WMoSe<sub>4</sub> [P-6m2], neutral interstitial O, 24-site supercell by HSE06@PBE -> theoretical widest gap near the Fermi level 1.126 eV, theoretical gap between filled and empty levels 1.126 eV; vs lab value: Mo0.5W0.5Se2 (monolayer, P63/mmc): optical gap 1.65 eV (monolayer, 12 K, photoluminescence)
Ba<sub>2</sub>ScTaO<sub>6</sub> [Amm2], N atom occupying an O lattice site (next to 2 Ta), sublattice concentration 1/18 by PBE (remark: doubtful: the moment doesn't fit the electron count, so bands are partly filled on this k-mesh) -> theoretical widest gap near the Fermi level 1.811 eV, theoretical gap between filled and empty levels 0.000 eV; vs lab value: undoped Ba2ScTaO6 (Fm-3m): band gap 4.66 eV (powder, diffuse reflectance)
alpha-tin monosulfide, Ga atom occupying a Sn lattice site, 6.25% Ga doping by rev-vdW-DF2 -> lattice constant a 11.28 Å, lattice constant b 3.980 Å, lattice constant c 4.327 Å, mean distance from the doped site to its 3 nearest neighbours 2.465 Å, change in volume per atom -1.437 %
Co<sub>3</sub>NiSi<sub>8</sub> [Pm-3m], neutral Co vacancy, 24-atom cell, chemical potentials of the pure elements by LAK (remark: doubtful: it includes the strain energy of another functional's geometry) -> formation energy 2.34 eV
W<sub>3</sub>MoSe<sub>7</sub>Te [Cm], neutral Mo-on-Se antisite defect (site 3 of 7), 24-atom cell, chemical potentials of the pure elements by r2SCAN+rVV10 (remark: doubtful: it includes the strain energy of another functional's geometry) -> formation energy 5.10 eV
WMoSi4 [Cmme], (110) surface, 3.9 Å film by PBE -> density of states within about 0.2 eV of the Fermi level 0.630 states/eV per atom
Ni<sub>4</sub>AlAs<sub>3</sub> [P-6m2], Hg atom occupying an Al lattice site, sublattice concentration 1/4 by PBEsol -> density of states within about 0.4 eV of the Fermi level 0.540 states/eV per atom
SiO2, (001) film, about 8 Å thick, with Ge for the outermost Si by HSE06 -> theoretical smallest direct gap 2.863 eV